| Crystal | Symmetry | System | Functional | Remark | Result | experiment |
|---|---|---|---|---|---|---|
| tetragonal lanthanum rhodium arsenide LaRh₂As₂ | P4/nmm, No. 129 | - | PBE | - | DOS within ~0.2 eV of EF 0.700 states/eV per atom | - |
| monoclinic intermetallic NbTaAl₆ | C2/m, No. 12 | - | PBE | - | lattice parameter a 9.428 Å; b lattice parameter 3.856 Å; cell length c 7.713 Å; mass density 5.655 g cm⁻³; nearest-neighbor distance averaged over all atoms 2.725 Å; conventional unit cell angle β 114.1 deg | - |
| monoclinic magnesium cadmium mercury telluride Mg₂CdHgTe₄ | Cm, No. 8 | - | revPBE+D3(BJ) | - | calculated energy band gap 1.1 eV | - |
| tetragonal iridium nickel silicide IrNi₃Si₈ | P4/mmm, No. 123 | - | MACE-MPA-0 (machine-learned potential) | - | bulk modulus K 169 GPa | - |
| orthorhombic lead hafnium titanium oxide Pb₃HfTi₂O₉ | Pmm2, No. 25 | - | MACE-MPA-0 (machine-learned potential) | - | min. optical phonon freq. at Γ (imag. as negative) 32.50 cm⁻¹ | - |
| tetragonal Ga₂AsBi | P4̄m2, No. 115 | at 0.5 gigapascals | LDA (VWN) | - | DOS within ~0.2 eV of EF 0.423 states/eV per atom; avg. Fermi velocity vF 9.587 10⁵ m/s | - |
| monoclinic Al₂Ga₂SiO₈ | Cm, No. 8 | under biaxial strain of +1.5% in the (001) plane, other dimensions fixed | LDA | - | hole effective mass (harmonic mean over directions) 3.474 m0 | - |
| Sb | Pm-3m | - | PBE | - | atomic volume 30 Å³ per atom | volume = 31.55 Å³/atom (diffraction) |
| trigonal TiSiC₂ | P3m1, No. 156 | - | SevenNet-l3i5 (machine-learned potential) | - | Voigt–Reuss–Hill shear modulus 53.54 GPa; VRH Young's modulus 146.1 GPa; single-crystal elastic constant C11 270.7 GPa; single-crystal elastic constant C12 117.1 GPa; single-crystal elastic constant C13 154.1 GPa; single-crystal elastic constant C33 224.2 GPa | - |
| tetragonal ruthenium cobalt palladium silicide RuCo₂PdSi₈ | P4/mmm, No. 123 | - | RPBE | - | atomic volume 15 Å³ per atom | - |
| orthorhombic Mn₄Se₃Te | Pmm2, No. 25 | - | optB88-vdW+U | - | calculated energy band gap 1.1 eV | - |
| orthorhombic tungsten indium gallium carbide W₂In₂GaC | Amm2, No. 38 | - | PBEsol | - | DOS within ~0.2 eV of EF 0.505 states/eV per atom | - |
| tetragonal SnHf₂SiO₈ | I4̄m2, No. 119 | - | LDA | - | lattice parameter a 6.631 Å; cell length c 6.323 Å; mass density 7.547 g cm⁻³; nearest-neighbor distance averaged over all atoms 1.828 Å; shortest bond length from Hf to its first coordination sphere 2.033 Å; maximum distance from Hf to its first-shell neighbors 2.184 Å | - |
| hexagonal MoPBr | P6̄m2, No. 187 | at 6 gigapascals | PBE+D3(BJ) | - | (V − V0)/V0 -6.585 % | - |
| rhombohedral NbSSe | R3m, No. 160 | - | PBE+D3(BJ) | - | atomic volume 20 Å³ per atom | - |
| MoReSe4 | P-6m2 | - | PBE+D3(BJ) | - | total magnetic moment per atom 0.0 μB per atom | - |
| HfZrTiSe6 | - | sheet, -2.4% biaxial strain in its plane | vdW-DF-cx | - | DOS within ~0.2 eV of EF 0.189 states/eV per atom | - |
| tetragonal SnGeO₄ | I4̄, No. 82 | - | revPBE | - | average electron effective mass 0.63 m0 | - |
| monoclinic AlCuSSe | Cc, No. 9 | - | r2SCAN | - | atomic volume 20 Å³ per atom | - |
| monoclinic H₂CdSiO₄ | Pm, No. 6 | - | PBEsol | - | formation energy per atom -1.7 eV atom⁻¹ | - |
| tetragonal hafnium zirconium oxide HfZrO₄ | P4̄m2, No. 115 | (001) plane strained biaxially by +3% | PBE | - | min. optical phonon freq. at Γ (imag. as negative) -78.13 cm⁻¹; average high-frequency dielectric constant 5.324 | - |
| Cd3SSe2 | Imm2 | - | PBEsol | - | formation energy per atom -0.6 eV atom⁻¹ | - |
| orthorhombic Si₂GeO₆ | C222, No. 21 | at 10 gigapascals | r2SCAN | - | maximum distance from Si to its first-shell neighbors 1.591 Å; (V − V0)/V0 -7.424 % | - |
| SrCaTi2O6 | I-42m | +1% uniaxial strain along [110], other dimensions held | r2SCAN | - | nearest-neighbor distance averaged over all atoms 2.067 Å; shortest bond length from Ca to its first coordination sphere 2.469 Å; maximum distance from Ca to its first-shell neighbors 2.735 Å | - |
| sinoite (Si₂N₂O) | - | (010) plane strained biaxially by +1.5% | PET-OMat-S+D3(BJ) (machine-learned potential) | - | atomic volume 12 Å³ per atom | unstrained Si2N2O (Cmc21): volume = 11.81 Å³/atom (diffraction) |
| tin zinc selenide SnZnSe₂ | - | nanosheet, in the unit cell of SnZnS₂ | HSE06@PBE | doubtful | ionization energy 5.2 eV | - |
| Hf3SiO8 | Immm | - | PBEsol | - | average electron effective mass 0.79 m0 | - |
| hexagonal intermetallic ThIrAl | P6̄2m, No. 189 | - | r2SCAN | - | formation energy per atom -1.0 eV atom⁻¹ | - |
| Pt | Fm-3m | - | GFN1-xTB (tight binding) | - | atomic volume 17 Å³ per atom | volume = 15.08 Å³/atom (diffraction) |
| antifluorite Na2S | Fm-3m | +0.8% biaxial strain in the (001) plane | PBE | - | min. optical phonon freq. at Γ (imag. as negative) 179.7 cm⁻¹ | - |
| cubic intermetallic Y₄MnIn | F4̄3m, No. 216 | - | PBE | - | formation energy per atom -0.1 eV atom⁻¹ | - |
| Ga5AlN6 | R3 | -2.4% biaxial strain in the (0001) plane, other dimensions held | r2SCAN | - | calculated energy band gap 2.9 eV | - |